First-principles data

Q: What does r2SCAN+rVV10 give for orthorhombic Sr6Bi3O in Cmc2_1, orthorhombic?
A: The net magnetization is 0.00 Bohr magnetons per atom.

Task: estimate the Boltzmann equation in the hybrid HSE06 result for CrVO4-type gallium(III) phosphate.
Answer: relative coherence contribution to the lattice thermal conductivity at room temperature (HSE06) 4.72 %, max/min LTC anisotropy at room temperature (DFT-HSE06 + BTE) 1.53, HSE06 Boltzmann-transport lattice thermal conductivity κl along the poorest-conducting direction at room temperature 5.21 W m⁻¹ K⁻¹, mode-averaged phonon linewidth normalized by frequency at room temperature with the HSE06 hybrid functional 2.7 % and average lattice thermal conductivity at room temperature from the Boltzmann transport equation (HSE06) 7.00 W m⁻¹ K⁻¹

Task: estimate the DD-r2SCANH with spin-orbit coupling result for tetragonal Sc2WO6 in P4_2/mnm, tetragonal.
Answer: calculated band gap 4.42 eV

Q: What does optB86b-vdW give for LiSbO3 in R-3?
A: The net magnetization is 0.00 Bohr magnetons per atom.

Q: What does r2SCAN+rVV10 give for the (11-1) surface of Tl4SiS4 in Cc?
A: The surface energy γ is 0.22 J m⁻².

Q: What does r2SCAN give for monoclinic NaBi5Ta4O18 in Cm, monoclinic?
A: The net magnetization is 0.00 Bohr magnetons per atom.

Q: What does a learned potential, harmonic, on a structure that the potential relaxed and DFT didn't give for hexagonal SrCo2In9 in P6/mmm, hexagonal (element: Sr)?
A: The minimum optical mode frequency at Γ from a machine-learning force field (MLFF, imaginary modes negative) is 31 1/cm, the ω_max(Γ) (MLIP, no LO-TO splitting) is 273 1/cm, the minimum phonon frequency over cell-doubling q-points with a machine-learned interatomic potential (negative values denote imaginary frequencies) is 23 1/cm, the MLIP minimum phonon frequency ω_min (negative if imaginary, otherwise 0) is 0 1/cm, the maximum phonon frequency (machine-learning potential) is 277 1/cm and the average phonon frequency from a machine-learning interatomic potential is 117 1/cm.

Task: estimate the r2SCAN result for hexagonal Ca3(BO3)P in P6_3/mmc, hexagonal.
Answer: mass density 2.66 g/cm³, signed distance to the hull of all other phases (positive above) -13 meV/atom and atomisation energy per atom 5.65 eV per atom

Task: estimate the r2SCAN+rVV10 result for a (11-22)-oriented 1T-iron dichloride surface.
Answer: surface energy γ 0.31 J m⁻²

Q: What does Boltzmann equation in r2SCAN give for tetragonal CaGeN in P4/nmm, tetragonal?
A: The off-diagonal share of the lattice thermal conductivity at room temperature from r2SCAN Boltzmann transport is 2.55 % and the average phonon broadening relative to mode frequency at room temperature from the BTE with the r2SCAN functional is 1.72 %.

Q: What does r2SCAN give for orthorhombic PtGeS in Pca2_1, orthorhombic (remark: without LO-TO splitting)?
A: The highest optical phonon frequency at Γ is 364 1/cm.

When CaSnO3 (Pnma) is measured, the bulk modulus is 166 GPa (powder, ultrasonic interferometry).
Q: What does r2SCAN give for cubic perovskite calcium metastannate in Pm-3m, cubic?
A: The bulk elastic modulus is 172 GPa.

Task: estimate the Boltzmann equation in r2SCAN+rVV10 result for rhombohedral Sr2TeBr2 in R-3m, rhombohedral.
Answer: ratio of κL in the most conductive direction to that in the least conductive at room temperature (Boltzmann transport, r²SCAN) 4.20, lattice thermal conductivity along the least conductive direction at room temperature (BTE, r2SCAN) 0.74 W m⁻¹ K⁻¹, r2SCAN+vdW average phonon linewidth-to-frequency ratio at room temperature 1.5 % and κl,avg (300 K, phonon BTE, r2SCAN) 2.31 W m⁻¹ K⁻¹

Q: What does r2SCAN give for Ca4Ru6O19 in I23?
A: The largest atomic magnetic moment is 0.82 μ_B, the magnetization is 0.00 T and the energy gain of the FM state over the most stable alternative spin configuration is -105 meV per magnetic atom.

Task: estimate the ensemble Monte Carlo (on r2SCAN's valleys corrected by HSE06) result for tetragonal AgZn2GaS4 in I-42m, tetragonal.
Answer: electron v_avg from x = 0 to 50 nm under an applied field of 20 kV/cm 0.75 10⁷ cm/s and electron vd (20 kV/cm) 0.90 10⁷ cm/s

Task: estimate the PBEsol result for rhombohedral Y5Ti3N8 in R-3m, rhombohedral.
Answer: ρph(300 K) along the most conductive axis 26.44 uOhm cm, ρ_max/ρ_min over crystal directions 1.13, phonon contribution to the electrical resistivity at 77 K (Ziman formula) 2.92 uOhm cm, relative temperature coefficient of the electron-phonon resistivity, d(ln ρ)/dT, at room temperature 0.424 % per K, electron mean free time in the Drude model at room temperature 7.0 fs and ħω_p (PBEsol) 4.94 eV

Task: estimate the HSEsol result for MgCd3S4 in P-43m.
Answer: cell volume per atom 24.0 Å³ per atom

Q: What does r2SCAN give for Pd4Zn9 in I-42m?
A: The cell volume per atom is 14.3 Å³ per atom.

Task: estimate the HSE06 result for orthorhombic Bi3B5O12 in Pnma, orthorhombic.
Answer: calculated minimum vertical gap between the valence and conduction bands 4.95 eV

Q: What does r2SCAN give for CdZn4O5 in Cmc21?
A: The bulk elastic modulus is 140 GPa.

Q: What does HSE06, intrinsic part, bands filled at 300 K give for Ta2AlC MAX phase?
A: The HSE06 SHC is -520 ħ/e S/cm and the unconventional spin Hall conductivity (HSE06, spin polarisation along the spin flow) is 150 ħ/e S/cm.

Q: What does r2SCAN+rVV10 give for monoclinic As3Se4 in C2/m, monoclinic?
A: The net magnetization is 0.00 Bohr magnetons per atom.

Task: estimate the AMSET without the carriers' screening of phonons (r2SCAN's bands fitted to HSE06's, with spin-orbit coupling) result for CaSnF4 in P4/mmm.
Answer: fraction of electron scattering due to polar phonons in the pure crystal at 900 K 98 %, thermoelectric power factor (PF) anisotropy ratio, best/worst axis, with electron doping optimised for the best axis (AMSET, T = 900 K) 1.6, maximum n-type power factor along the best axis at 900 K (AMSET) 3.4 μW/(cm K²), electrical conductivity σ calculated with AMSET for 10¹⁹ cm⁻³ electron doping at 900 K 3 S/cm and electron drift mobility μ computed using AMSET at a carrier density of 10¹⁹ cm⁻³ and 900 K 2 cm²/Vs

Q: What does r2SCAN give for Ho3Ni6Ga2 in Im-3m?
A: The shear modulus G is 59 GPa and the tensile modulus is 151 GPa.

Task: estimate the r2SCAN+rVV10 result for orthorhombic Y5Sb4Te in Immm, orthorhombic.
Answer: bulk elastic modulus 66 GPa

Task: estimate the HSE06 result for monoclinic AgBi3O6 in P2/m, monoclinic.
Answer: calculated band gap 1.51 eV

Q: What does Boltzmann equation in r2SCAN+U give for double perovskite Ca2CoTaO6 (temperature: 300)?
A: The κl,avg at room temperature from r²SCAN+U is 7.56 W m⁻¹ K⁻¹, the lattice thermal conductivity along the least conductive direction at room temperature (BTE, r2SCAN+U) is 7.33 W m⁻¹ K⁻¹, the ratio of κph along the most conductive direction to that along the least conductive (300 K, Boltzmann equation, r²SCAN+U) is 1.09, the average frequency-normalised phonon broadening at room temperature at the r2SCAN+U level is 1.6 % and the off-diagonal share of the phonon thermal conductivity at room temperature in an r2SCAN+U BTE calculation is 6.50 %.

Q: What does PBEsol give for orthorhombic CrMnB2 in Amm2, orthorhombic?
A: The net magnetization is 0.00 Bohr magnetons per atom.

Q: What does r2SCAN give for hexagonal LaNi2Al3 in P6/mmm, hexagonal?
A: The mass density is 5.56 g/cm³, the signed distance to the hull of all other phases (positive above) is 62 meV/atom, the atomisation energy per atom is 4.59 eV per atom and the electronic DOS g(EF) is 0.60 per eV per atom.

Task: estimate the HSE06 result for orthorhombic Ti3Ge7O20 in Cmmm, orthorhombic.
Answer: calculated minimum vertical gap between the valence and conduction bands 3.42 eV and calculated energy gap including spin-orbit interaction 3.42 eV

Task: estimate the HSE06 with spin-orbit coupling where it matters, at 300 K result for orthorhombic Sr2CdSbP in Cmc2_1, orthorhombic (carriers: holes).
Answer: HSE06 density-of-states hole mass mdh 0.60 m₀

Task: estimate the the Boltzmann equation for a metal (r2SCAN, scaled by Ziman's formula, with PBEsol's spin-orbit correction) result for Hf2AlN MAX phase in P63/mmc (spin-orbit: if heavy).
Answer: Ziman resistivity ρe-ph at T = 77 K (r²SCAN plus SOC correction, if any) 2.46 uOhm cm